DFT results

- ordered Hf0.5Zr0.5O2 [P2_1/m], uniaxial strain ∥ [100]: +0.5%: PET-OMat-S (machine-learned potential) volume per atom 11 Å³ per atom
- HfNbCN [R3m]: DFT-PBEsol volume per atom 11 Å³ per atom
- SnTiN2 [R-3m], under 10 GPa: DFT (LDA) volume per atom 11 Å³ per atom
- Li2O [Fm-3m]: DFT-r2SCAN volume per atom 8 Å³ per atom; vs expt.: volume 8.23 Å³/atom (diffraction)
- α-Ge: DFT (LDA) volume per atom 22 Å³ per atom; vs expt.: volume 22.63 Å³/atom (diffraction)
- ordered Hg0.5Zn0.5S0.5Te0.5 [R3m], under 8 GPa: revPBE+D3(BJ) volume per atom 24 Å³ per atom
- Ru2RhAgAl4 [R-3m]: DFT-PBE volume per atom 14 Å³ per atom
- Eu3Cu3Bi4 [I-43d]: PBE+U volume per atom 27 Å³ per atom
- ordered CoGe0.25Si0.75 [R3], (0001) biaxial strain, ε = -1%: DFT-r2SCAN volume per atom 11 Å³ per atom
- ordered InCl0.5I0.5 [Amm2], (001) biaxial strain, ε = +1.2%: DFT (LDA) volume per atom 30 Å³ per atom
- HfW2TiO8 [Cmmm], +0.5% uniaxial strain along [001]: SevenNet-l3i5 (machine-learned potential) (remark: doubtful: it relaxed to a cell whose proportions differ from the given one's by over 8%) volume per atom 12 Å³ per atom
- Sr2PbTiO6 [I4/m]: DFT-PBE volume per atom 14 Å³ per atom
- ordered Ga0.5Al0.5P [P-4m2], (001) biaxial strain, ε = -1%: GFN1-xTB (tight binding) volume per atom 22 Å³ per atom
- Mg2SiO4 [I-42d]: rigid-ion Morse (force field) volume per atom 12 Å³ per atom; vs expt.: Mg2SiO4 (Pnma): volume 10.37 Å³/atom (295 K, diffraction)
- ZrSiC2 [R3m], uniaxial strain ∥ [0001]: +2.25%: DFT-r2SCAN volume per atom 14 Å³ per atom
- chalcopyrite MgGeP2: DFT-PBE volume per atom 23 Å³ per atom
- CdSSe4 [Pmn2_1]: DFT-PBEsol volume per atom 33 Å³ per atom
- Cu2Cd2N [P4/mmm], under 1.5 GPa: DFT-r2SCAN volume per atom 15 Å³ per atom
- hcp Pt: LAK volume per atom 16 Å³ per atom; vs expt.: Pt (Fm-3m): volume 15.08 Å³/atom (diffraction)
- ordered Ga0.625Al0.375N [Cm], (001) biaxial strain, ε = +2.4%: MACE-MPA-0 (machine-learned potential) volume per atom 12 Å³ per atom
- WSTe [P-3m1], -2.25% biaxial strain in the (0001) plane: PBE+D3(BJ) volume per atom 20 Å³ per atom
- ordered GeZr0.5Hf0.5O3 [Pmm2]: PET-OMat-S (machine-learned potential) volume per atom 14 Å³ per atom
- Ag3PO4 [C2/c], (010) biaxial strain, ε = -2%: DFT-PBE volume per atom 14 Å³ per atom; vs expt.: unstrained Ag3PO4 (P-43n): volume 13.68 Å³/atom (diffraction)
- LiPtCd2 [Fm-3m]: optB86b-vdW volume per atom 17 Å³ per atom
- 8H-ZnS: DFT-PBE volume per atom 20 Å³ per atom; vs expt.: volume 19.71 Å³/atom (8-layer polytype, diffraction)
- ordered Sc0.75In0.25N [C2/m]: DFT-PBEsol volume per atom 12 Å³ per atom
- BaPbO2 [Pma2]: rev-vdW-DF2 volume per atom 20 Å³ per atom
- ordered CdSe0.5S0.5 [P6_3mc]: Stillinger-Weber (force field) volume per atom 26 Å³ per atom
- Ag3Cu2NiSn2 [R3m], under 8 GPa: DFT (LDA) volume per atom 15 Å³ per atom
- HfWO4 [P2_1]: DFT (LDA) volume per atom 11 Å³ per atom
- Ge3As4 [I-43d]: SevenNet-0 (machine-learned potential) volume per atom 23 Å³ per atom
- NiAl4 [C2/m], at 15 GPa: EAM (force field) volume per atom 13 Å³ per atom